Calculated properties

Al1 Ga2 Pd2, film, in (10-10) orientation,, film thickness ~11 Å, plane indexed on the ordered lattice, Sn replacing the outermost Ga atoms
functional: DFT-PBEsol
DOS within ~0.2 eV of E_F: 0.420 states/eV per atom

monoclinic Ca1 P1 Zn1 (C2/m, no. 12), (001) face, film thickness 6.3 Å
functional: PET-MAD-S 1.6 (machine-learned potential)
γ_surf: 0.6 J/m2

monoclinic Mn1 Nb5 Ni2 Ta4 (C2/m, no. 12)
functional: DFT-r2SCAN
atomic volume: 16 Å3/atom

FrAgS (Cmcm)
functional: r2SCAN50
theoretical width of the largest electronic gap close to E_F: 5.078 eV
theoretical occupied-unoccupied gap: 5.078 eV

A15 Nb3Te, Li_Nb, doped with 4.17% lithium
functional: DFT-r2SCAN
DOS within ~0.4 eV of E_F: 0.528 states/eV per atom

trigonal Au2 Cu1 Ni3 Sn6 (P-31m, no. 162), (10-10) face, film thickness 18.3 Å
functional: DFT-PBEsol
γ_surf: 1.1 J/m2

Re2SSeTe2 (P-1), sheet, 2 layers
functional: DFT-r2SCAN
electron affinity: 4.1 eV

L12 Fe3Pt (Pm-3m), Nb substituting for Pt, 1 in 8
functional: DFT-r2SCAN
substitution energy: 2.1 eV

BaRh2Ge2 (I4/mmm), (101) surface, 3.9 Å film
functional: DFT-r2SCAN
γ_surf: 1.2 J/m2

monoclinic Ca8 Ga2 Si1 (C2/m, no. 12)
functional: DFT-r2SCAN
atomic volume: 30 Å3/atom

triclinic Pb8 S5 Se5 Sn2 (P-1, no. 2), Sn_Pb⁰ (site 4 of 4), supercell of 40 atoms
functional: optB88-vdW
theoretical occupied-unoccupied gap: 0.037 eV

Pd1 Se4 Sn1, 2D form
functional: DFT-HSE06
electron affinity: 5.0 eV

β-Ti3Au, Fe_Ti, site fraction 1/24
functional: DFT-r2SCAN
degree of spin polarisation around E_F: -2.43 %
net μ_spin per cell: 0.725 μ_B
highest spin magnetic moment among all atomic sites: 2.631 μ_B

MgHf2C (R3m), Si substituting for C, 1 in 7
functional: DFT-r2SCAN
a-axis lattice constant: 3.334 Å
unit-cell edge length c: 23.54 Å
mean dopant–neighbour distance over the 6 closest atoms: 2.491 Å
relative change in volume per atom: 3.550 %

Rh3Cu (I4/mmm), (100) surface, 9.3 Å film
functional: optB88-vdW
DOS within ~0.2 eV of E_F: 1.762 states/eV per atom

orthorhombic As1 Fr1 Li2 (Pmmn, no. 59)
functional: DFT-PBEsol
remark: without LO-TO splitting
highest phonon wavenumber at q = 0 (without LO–TO splitting): 436 cm^-1

tetragonal V1 Zn8 (I4/mmm, no. 139)
functional: HISS
DOS within ~0.4 eV of E_F: 0.224 states/eV per atom
degree of spin polarisation around E_F: -12.37 %
highest spin magnetic moment among all atomic sites: 2.388 μ_B

Ag7Cu3 (P4mm), (110) surface, 4.0 Å film
functional: DFT-HSE06
E_vac − E_F: 4.2 eV

triclinic C1 La6 N2 (P-1, no. 2), (110) face, film thickness 6.2 Å
functional: DFT-PBEsol
γ_surf: 0.9 J/m2

tetragonal Au5 Ga2 Pd1 Sr2 (P4mm, no. 99)
functional: DFT (LDA)
DOS within ~0.4 eV of E_F: 0.372 states/eV per atom

M-type yttrium orthotantalate
functional: LAK
theoretical width of the largest electronic gap close to E_F: 4.852 eV
theoretical occupied-unoccupied gap: 4.852 eV
experiment: optical gap = 5.0 eV (single crystal, absorption edge from Tauc plots of polarized transmittance)

monoclinic Ca1 La1 O4 (Cm, no. 8), (010) face, film thickness 4.0 Å
functional: HLE17
E_vac − E_F: 6.1 eV

MgCu4Bi (F-43m), Cd substituting for Bi, 1 in 4
functional: DFT-HSE06
remark: doubtful
substitution energy: -0.8 eV

CaPd2InGa, (100) film, about 9 Å thick (on the ordered crystal's own axes), with Al for the outermost Ga
functional: DFT-PBEsol
E_vac − E_F: 3.9 eV